First-principles data

LuScTa$_{2}$O$_{8}$ [P2, #3] (+0.8% biaxial strain in the (001) plane) was studied in PBE, where its calculated smallest direct gap equals 4.083 eV.

4H-SiC [P63mc] (+4.5% biaxial strain in the (0001) plane, other dimensions held) was studied in PBE, where its static permittivity equals 11. Experiment gives unstrained SiC (4H, P63mc) a static permittivity of 10.2.

Within optB88-vdW, nickel cobalt sulfide [Fd$\bar{3}$m, #227] (+1.6% uniaxial strain along [110]) is found to have a density of states within about 0.4 eV of the Fermi level of 0.532 states/eV per atom.

Within PBE, CoAg$_{2}$Cu$_{5}$ [P3m1, #156] (-0.75% uniaxial strain along [1-100]) is found to have a lattice constant a of 2.665 Å, a lattice constant c of 17.41 Å, a density of 9.138 g/cm³, a mean distance to the nearest neighbour of 2.577 Å, a shortest distance from Co to its first shell of neighbours of 2.536 Å and a longest distance from Co to its first shell of neighbours of 2.780 Å.

SbNbO$_{4}$ [Pnna, #52] was studied in PBEsol, where its highest zone-centre vibration of the computed cell equals 891.3 cm⁻¹.

Within PBEsol, alpha-quartz-type gallium orthoarsenate [P3$_{1}$21, #152] (-0.8% uniaxial strain along [11-20]) is found to have a mean electron mass of 0.42 electron masses.

Within WC, Ti2PdNiSi4 [Pm] (remark: doubtful: it includes the strain energy of another functional's geometry) is found to have an energy of formation of -0.5 eV per atom.

SnSi$_{3}$ [R3m, #160] was studied in PET-OMAD-S (machine-learned potential), where its lowest optical phonon at the zone centre (negative if imaginary) equals 63.21 cm⁻¹.

Within B3LYP, BaAg2ZrTe4 [Cmm2] (+1% uniaxial strain along [010], other dimensions held) is found to have a calculated smallest direct gap of 2.706 eV.

Within rev-vdW-DF2, SnCdS2 [P4mm] (at 1 GPa) is found to have a mean Fermi velocity of 3.838 10⁵ m/s.

Within LDA, MgMn$_{2}$S$_{4}$ [Fd$\bar{3}$m, #227] is found to have an energy of formation of -0.8 eV per atom.

NbCo$_{3}$ [Pm$\bar{3}$m, #221] (on the lattice of NbRu3) was studied in PBE, where its density of states within about 0.2 eV of the Fermi level equals 1.023 states/eV per atom, its mean Fermi velocity equals 2.076 10⁵ m/s, its spin polarisation near the Fermi level equals -90.92 % and its largest spin moment on one atom equals 0.845 μB.

Within PBE, a 2D sheet of lead diiodide is found to have an electron affinity of 4.0 eV.

ferruccite (NaBF4) [Cmcm] was studied in PBE, where its mean electron mass equals 0.64 electron masses.

Within LDA, SrPbZr2O6 [Pmm2] is found to have a volume of 14 Å³ per atom.

Sc$_{4}$Al$_{3}$N$_{7}$ [R$\bar{3}$m, #166] was studied in LDA, where its calculated band gap equals 0.4 eV.

GdZn [Pm$\bar{3}$m, #221] was studied in PBE, where its density equals 7.880 g/cm³, its mean distance to the nearest neighbour equals 3.123 Å, its lattice constant a equals 3.607 Å and its mean distance from the Gd site to its 8 nearest neighbours equals 3.123 Å. In the lab, GdZn (Pm-3m) shows a density of 7.923 g/cm³ (CsCl type, powder, 302 K, X-ray diffraction) and a = 3.618 Å (diffraction).

Within r2SCAN, Pb$_{3}$CdTe$_{4}$ [Imma, #74] (-0.8% biaxial strain in the (100) plane) is found to have a lattice constant a of 6.489 Å, a lattice constant b of 6.440 Å, a lattice constant c of 25.17 Å, a density of 7.859 g/cm³, a mean distance to the nearest neighbour of 3.073 Å and a shortest distance from Pb to its first shell of neighbours of 3.120 Å.

Within PBE, GaAl$_{3}$N$_{4}$ [Pmc2$_{1}$, #26] (Pmc21 order with 33% unlike pairs) is found to have an energy of formation of -1.2 eV per atom.

Within PET-OMat-S (machine-learned potential), Fe$_{4}$PtNi$_{3}$ [P4/mmm, #123] is found to have a bulk modulus of 169 GPa.

Fe2PtNi9 [P4/mmm] was studied in RPBE, where its volume equals 12 Å³ per atom.

Within PBEsol, Sn$_{3}$C$_{2}$Si [P3m1, #156] is found to have a density of states within about 0.2 eV of the Fermi level of 0.299 states/eV per atom.

Within PBE, Ba$_{2}$HfPbO$_{6}$ [P4/mmm, #123] is found to have an energy of formation of -2.5 eV per atom.

Within HSE06, rhombohedral barium titanium oxide is found to have a calculated band gap of 3.8 eV. In experiments on BaTiO3 (P4mm), the band gap is 3.3 eV (n-type).